Simulation summary

crystal & symmetry & case & theory & remark & result & experimental value \\
\hline
AgReO4 scheelite & - & - & r2SCAN & - & highest Gamma-point phonon wavenumber of the calculated cell 958.3 cm^-1 & - \\
MoPtS3Se & Pm, monoclinic & two-dimensional structure, 3 ML & r2SCAN+rVV10 & - & ionisation energy 5.74 eV & - \\
TiNbCu4 & Amm2 & (110) surface, 5.7 Å film & r2SCAN & - & average DOS within approximately ±0.2 eV of the Fermi level 0.622 states/eV per atom & - \\
ordered W0.5Mo0.5Se2 & Pmmn, orthorhombic & - & rev-vdW-DF2 & - & theoretical electronic band gap 0.76 eV & W0.5Mo0.5Se2 (monolayer, P63/mmc): optical gap = 1.57 eV (monolayer, 300 K, photoluminescence) \\
rutile-type SiO2(110) & - & thickness t = 5.9 Å & rVV10 & - & electron affinity 4.18 eV & SiO2 (amorphous): electron affinity = 0.9 eV (300 K, approximate) \\
CsRbSnI6 & F-43m, cubic & - & BLYP & doubtful: the gap is so narrow that the bands may be inverted & CBM effective mass 0.31 mₑ & - \\
NbMo2ReS8 & Pm, monoclinic & two-dimensional structure, 1L & PET-MAD-S 1.6+D3(BJ) (machine-learned potential) & - & formation enthalpy -0.94 eV per atom & - \\
ordered In0.5Ga0.5Se(110) & P4/mmm, tetragonal & thickness t = 8.6 Å & vdW-DF-C09 & - & theoretical electronic band gap 0.00 eV & - \\
ScCl3 & R-3, rhombohedral & two-dimensional structure, 3 ML & LDA & - & CBM effective mass 2.08 mₑ & - \\
Hf2NbZr3Zn6 & Cmm2, orthorhombic & - & PBE+SOC & - & average DOS within approximately ±0.4 eV of the Fermi level 0.696 states/eV per atom & - \\
GeSb2Se2Te2 & R3m, rhombohedral & neutral Te vacancy defect (VTe) (6-fold site), 28-atom supercell, elemental reference states & optB86b-vdW & doubtful: it includes the strain energy of another functional's geometry & E_f 1.81 eV & - \\
ordered Hf0.125Zr0.875O2 & P1, triclinic & - & SevenNet-l3i5 (machine-learned potential) & - & average volume per atom 12.2 Å3/atom & - \\
FeCo5(11-20) & P-6m2, hexagonal & thickness t = 6.1 Å & r2SCAN & - & total magnetic moment per atom 2.00 μB per atom & - \\
wurtzite CdS & - & Sb-on-S substitution (SbS), sublattice concentration 1/18 & WC & doubtful & total magnetic moment per cell 0.999 μ_B & - \\
ThTl3 & Pm-3m & - & PBEsol & - & average volume per atom 26.7 Å3/atom & - \\
Th2Ga & I4/mcm, tetragonal & - & r2SCAN & - & average DOS within approximately ±0.4 eV of the Fermi level 0.983 states/eV per atom & - \\